{"compound": "Ti3WPd2", "space_group": "Cmmm", "method": "EAM (force field)", "remark": "doubtful: it relaxed to a cell whose proportions differ from the given one's by over 8%", "lowest zone-centre optic mode frequency (negative when imaginary) [cm^-1]": 38.94}
{"compound": "Bi2S2Te", "space_group": "C2/m", "system": "uniaxial strain ε = -0.75% along [100]", "method": "rVV10", "remark": "doubtful: it relaxed to a cell whose proportions differ from the given one's by over 8%", "lowest zone-centre optic mode frequency (negative when imaginary) [cm^-1]": 42.69}
{"compound": "sulphur", "space_group": "Cmme", "system": "pressurized to 1 GPa", "method": "LDA", "calculated min. direct gap [eV]": 0.673}
{"compound": "4H-silicon carbide", "system": "-2.4% biaxial strain parallel to (0001)", "experimental value": "unstrained SiC (3C, F-43m): smallest direct gap = 6.0 eV (298 K)", "method": "PBEsol+D3(BJ)", "calculated min. direct gap [eV]": 3.117}
{"compound": "HfZr2Rh6Ga3", "space_group": "Immm", "system": "pressurized to 2.5 GPa", "method": "SevenNet-0 (machine-learned potential)", "remark": "without LO-TO splitting", "highest optical phonon frequency at Γ [cm^-1]": 190}
{"compound": "NaLi3Sr2Te4", "space_group": "Cm", "method": "r²SCAN", "remark": "doubtful", "CBM effective mass [m_e]": 0.58}
{"compound": "CsNaSe", "space_group": "P-6m2", "method": "PBEsol", "remark": "without LO-TO splitting", "highest optical phonon frequency at Γ [cm^-1]": 206}
{"compound": "YFAt2", "space_group": "Cm", "method": "rVV10", "frequency of the highest optical mode at Γ in the computed cell [cm^-1]": 256.8}
{"compound": "Hf3Co2Cu", "space_group": "P4/mmm", "method": "HSE06", "ΔEf [eV/atom]": 0.0}
{"compound": "RbNaSe", "space_group": "P4/nmm", "method": "PET-OMat-S (machine-learned potential)", "GH [GPa]": 10.30, "aggregate Young's modulus Y (VRH) [GPa]": 26.04, "elastic stiffness constant C11 [GPa]": 34.95, "elastic stiffness constant C12 [GPa]": 6.67, "elastic stiffness constant C13 [GPa]": 13.44, "elastic stiffness constant C33 [GPa]": 28.53}
{"compound": "GdCuO2", "space_group": "P63/mmc", "system": "under biaxial strain of -3% in the (0001) plane, other dimensions fixed", "method": "MACE-MPA-0 (machine-learned potential)", "remark": "without LO-TO splitting", "highest optical phonon frequency at Γ [cm^-1]": 738}
{"compound": "TiIr", "space_group": "Cmmm", "system": "+1.5% biaxial strain parallel to (001)", "experimental value": "unstrained TiIr (P4/mmm): volume = 14.74 Å³/atom (diffraction)", "method": "GAM", "V/N [Å³/atom]": 15}
{"compound": "ScMgPt2Al", "space_group": "I-4m2", "method": "HSE06", "ΔEf [eV/atom]": -1.0}
{"compound": "MgZnO2", "space_group": "P4/nmm", "system": "-1% biaxial strain in the (001) plane", "experimental value": "MgZnO2 (alloy, P63mc): band gap = 4.5 eV (film)", "method": "DD-RSH-CAM", "calculated min. direct gap [eV]": 6.125}
{"compound": "TiV2WN4", "space_group": "P3m1", "system": "on the lattice of TiTa2WN4", "method": "HSE06", "calculated band-gap energy [eV]": 0.0}
{"compound": "Zn2HgAsI3", "space_group": "Pm", "system": "+0.8% biaxial strain in the (010) plane", "method": "HSE06", "V/N [Å³/atom]": 36}
{"compound": "Rb2LiAlF6", "space_group": "P-3m1", "system": "-1% biaxial strain in the (11-20) plane", "method": "r²SCAN", "lowest zone-centre optic mode frequency (negative when imaginary) [cm^-1]": 55.04}
{"compound": "Rb3YCl6", "space_group": "R-3", "method": "PBEsol", "V/N [Å³/atom]": 35}
{"compound": "InGaSb2O8", "space_group": "P-1", "method": "HSE12s", "calculated band-gap energy [eV]": 3.6}
{"compound": "BaSrBiAsO6", "space_group": "R3", "method": "PBEsol", "V/N [Å³/atom]": 14}
{"compound": "MgSiPSb", "space_group": "I212121", "system": "at the lattice parameters of MgSiPAs", "method": "HSE06", "remark": "without LO-TO splitting", "highest optical phonon frequency at Γ [cm^-1]": 524}
{"compound": "MgO", "space_group": "P3m1", "system": "on the lattice of ZnO", "experimental value": "unstrained MgO (rocksalt, Fm-3m): highest zone-centre phonon = 396.5 cm⁻¹ (single crystal, 295 K, infrared reflectance)", "method": "r²SCAN", "remark": "without LO-TO splitting", "highest optical phonon frequency at Γ [cm^-1]": 689}
{"compound": "lithium indium oxide", "space_group": "R-3m", "method": "PBEsol+D3", "remark": "without LO-TO splitting", "highest optical phonon frequency at Γ [cm^-1]": 488}
{"compound": "MnPt2", "space_group": "Immm", "method": "RPA@PBEsol", "remark": "not the ground state; doubtful: it includes the strain energy of another functional's geometry", "ΔEf [eV/atom]": -0.4}